Ti₂RhSi₂ (C2/m, #12) | r2SCAN | volume 14.8 Å^3/atom
Hf3Zr4TiN8 (Cm), neutral Hf vacancy (site 3 of 3), 48-atom cell | HSE06 | density of states within about 0.4 eV of the Fermi energy 0.248 states/eV per atom
magnesium gallium selenide (MgGa₂Se₄) (P-42m, #111) | LAK | computed electronic band gap 1.95 eV [experiment: MgGa2Se4 (defect chalcopyrite-like, tetragonal, I-4): band gap 2.96 eV (powder, 300 K, UV-Vis-NIR diffuse reflectance)]
BaSrFeO4 (Cmcm) | PBEsol+DMFT | largest paramagnetic-state d-shell local moment at long times 3.766 Bohr magnetons | maximum instantaneous local moment of a d shell 3.919 Bohr magnetons
CaY₃Bi₄ (P2/c, #13) | MACE-MPA-0 (machine-learned potential) | B_0 41 GPa
Ba2La4Sb3O2 (I4/mmm), neutral O vacancy, 33-atom cell, from the pure elements | r2SCAN | ΔE_f 6.70 eV
Sc5GeTe5 (C2/m) | PBEsol | B_0 58 GPa
Ti₂Ru₃Sb₂(11-20) slab (R3m, #160), 10.9 Å film | HSE06 | computed smallest direct gap 0.404 eV
CdGa4Sb4Se (Cm), Sn substituting for Sb (site 2 of 4), 1 in 12 | PET-OMat-S (machine-learned potential) | substitutional energy 0.55 eV
MgV2Rh3 (P4/mmm) | r²SCAN+rVV10 | density of states within about 0.2 eV of the Fermi energy 1.062 states/eV per atom
huanzalaite (magnesium wolframate), point defect Lu(W), 1 in 8 | PBEsol (remark: doubtful: two programs disagree under PBEsol) | substitutional energy 4.57 eV
CaAg₈Zn₄ (C2/m, #12), point defect V(Zn)×, 26-atom cell, from the pure elements | PBEsol | ΔE_f 1.00 eV
chalcopyrite silver gallium diselenide (I-42d, #122) | LDA | computed electronic band gap 0.21 eV [experiment: band gap 1.8 eV (chalcopyrite, 298 K, direct)]
Ga₈Te₄Se₃S (P1, #1), point defect I(Se) (site 2 of 3), 1 in 6 | rVV10 | a 4.036 angstrom | lattice constant b 6.959 angstrom | cell parameter along the c axis 17.04 angstrom | average bond length at the dopant site (3 nearest neighbors) 2.875 angstrom | relative variation of the volume per atom 2.408 %
RaMnSbF(100) slab (P4/nmm, #129), 9.0 Å film | PBEsol (remark: not the ground state) | density of states within about 0.2 eV of the Fermi energy 0.522 states/eV per atom | spin polarisation in the vicinity of the Fermi level -16.46 % | largest local magnetic moment (spin contribution) 3.359 Bohr magnetons
Zn₅STe₄(100) slab (Imm2, #44), 8.4 Å film | r2SCAN | computed smallest direct gap 2.416 eV
Au8CuIn2 (Immm), (001) surface, 5.9 Å film | HSE06 (remark: doubtful) | work function Φ 4.63 eV
YNi₂Al₂(100) slab (I4/mmm, #139), 4.0 Å film | r2SCAN | E_surf 1.54 J/m2
Ba₁₀AsP₅ (Amm2, #38) | PET-MAD-S 1.6 (machine-learned potential) (remark: doubtful: the cell and its end members may not have kept one structure) | alloy formation enthalpy from the P63/mcm parent compounds Ba₅As₃ and Ba₅P₃ 1.460 meV atom⁻¹
Nb₃Al₅ (P4/mmm, #123) | r2SCAN | density of states within about 0.4 eV of the Fermi energy 0.401 states/eV per atom
NaCaClBr₂(100) slab (Cmcm, #63), 4.1 Å film | WC | ionization energy 6.78 eV
Ca₂RhZn₃ (R-3m, #166) | r2SCAN | a 5.390 angstrom | cell parameter along the c axis 13.34 angstrom
Sc₃Ru₂In₃ (P-62m, #189) | r²SCAN+SOC | density of states within about 0.4 eV of the Fermi energy 0.654 states/eV per atom
BeCN₂ (I-4m2, #119) | MGGAC (remark: doubtful) | orientationally averaged effective hole mass (harmonic average) 0.782 m0
Al8P6AsSb (Amm2), neutral Sb interstitial, 32-atom cell, from the pure elements | PBEsol (remark: doubtful: the cell, or its vacuum, may be too small for this result) | ΔE_f 3.57 eV
Zr₆N₂O (Pnnm, #58), point defect V(N)×, 36-atom cell, from the pure elements | PBEsol | ΔE_f 3.94 eV
Ru₂IrRhCo₅Pt (Cm, #8) | MACE-MPA-0 (machine-learned potential) | volume 13.0 Å^3/atom
Sn3O4 (P21/c), Ti substituting for Sn (6-fold site), 1 in 12 | optB88-vdW (remark: doubtful: it includes the strain energy of another functional's geometry) | substitutional energy -4.68 eV
YAu₂Ga₂(100) slab (P4/nmm, #129), 8.5 Å film | r²SCAN+SOC (remark: doubtful: it includes the strain energy of another functional's geometry) | E_surf 1.14 J/m2
Sr₃Pd₂Ge₄(001) slab (C2/m, #12), 17.5 Å film | r2SCAN | E_surf 0.82 J/m2
Pt₃Bi₄Te₂(10-10) slab (P31m, #157), 12.2 Å film | r2SCAN | work function Φ 4.72 eV
Zn2PN3 (Cmc21), Sb substituting for N (next to 1 P), 1 in 18 | MS-B86bl (remark: doubtful: it includes the strain energy of another functional's geometry) | substitutional energy 5.17 eV